DFT (LDA) gives cubic KNaRbIrH₆ (F4̄3m, #216) a ΔH_f of -0.43 eV/atom.
DFT-r2SCAN gives monoclinic Y₄Hf₃ZrBi₄ (C2/m, #12) a ΔH_f of -0.60 eV/atom.
PET-OMAD-S (machine-learned potential) gives orthorhombic LaAl₃ (lanthanum trialuminide) (Pmmn, #59) a ΔH_f of -0.34 eV/atom. Measurements on LaAl3 (P63/mmc) find a formation enthalpy of -176 kJ/mol (powder, direct calorimetry).
SevenNet-l3i5 (machine-learned potential) predicts that orthorhombic NbZrTi₂N₄ (Pmm2, #25) has a ΔH_f of -1.49 eV/atom.
SevenNet-0 (machine-learned potential) predicts that Ca2Rh3Cu2B4 (Fmmm) has a ΔH_f of -0.37 eV/atom.
SevenNet-l3i5 (machine-learned potential) gives monoclinic Li₂Ga₂SeTe₃ (C2, #5) a ΔH_f of -0.71 eV/atom.
DFT-PBEsol gives tetragonal HfZr₂Pd (P4/mmm, #123) a ΔH_f of -0.37 eV/atom.
RPA@PBEsol predicts that monoclinic Cr₂GaC (chromium gallium carbide) (C2/m, #12) (remark: doubtful: it includes the strain energy of another functional's geometry) has a ΔH_f of -0.11 eV/atom.
DFT (LDA) predicts that tetragonal CdSn₃S₄ (P4/mmm, #123) has a ΔH_f of -0.50 eV/atom.
DFT-r2SCAN predicts that trigonal CuAuTe₂ (P3m1, #156) has a ΔH_f of 0.00 eV/atom.
vdW-DF3-opt2 predicts that Pb4SnS5 (C2/m) (remark: doubtful: it includes the strain energy of another functional's geometry) has a ΔH_f of -0.65 eV/atom.
DFT (LDA) predicts that Ca2HgZnS4 (R3m) (remark: doubtful: it includes the strain energy of another functional's geometry) has a ΔH_f of -1.20 eV/atom.
MS-PBEl predicts that TiV2Rh9 (P-3m1) has a ΔH_f of -0.54 eV/atom.
DFT-PBEsol gives orthorhombic Hg₆S₅Se (Pmm2, #25) a ΔH_f of -0.20 eV/atom.
DFT-HSE06 gives SrCu2Ag3 (R3m) a ΔH_f of 0.00 eV/atom.
DFT-PBEsol gives Li2RaPbSe4 (I-42m) a ΔH_f of -1.02 eV/atom.
PET-MAD-S 1.6 (machine-learned potential) predicts that rhombohedral BaPdAlIn (R3m, #160) has a ΔH_f of -0.61 eV/atom.
DFT-PBEsol gives triclinic Cs₂Li₃AgCl₄I₂ (P1, #1) a ΔH_f of -1.56 eV/atom.
BEEF-vdW gives monoclinic ordered InSb₀.₇₅P₀.₂₅ (Cm, #8) a ΔH_f of -0.09 eV/atom.
HSE06+D3(BJ) predicts that TiNbSe4 (P2/m) has a ΔH_f of -1.09 eV/atom.
DFT-PBEsol gives rhombohedral Al₃B₂N₄Sb (R3m, #160) a ΔH_f of -0.69 eV/atom.
DFT-r2SCAN predicts that Ti3Si5 (P-62m) has a ΔH_f of -0.42 eV/atom.
vdW-DF2 gives monoclinic K₂CdBr₂Cl₂ (C2/m, #12) a ΔH_f of -1.74 eV/atom.
MS0 predicts that BeHg3S4 (I-42m) has a ΔH_f of -0.39 eV/atom.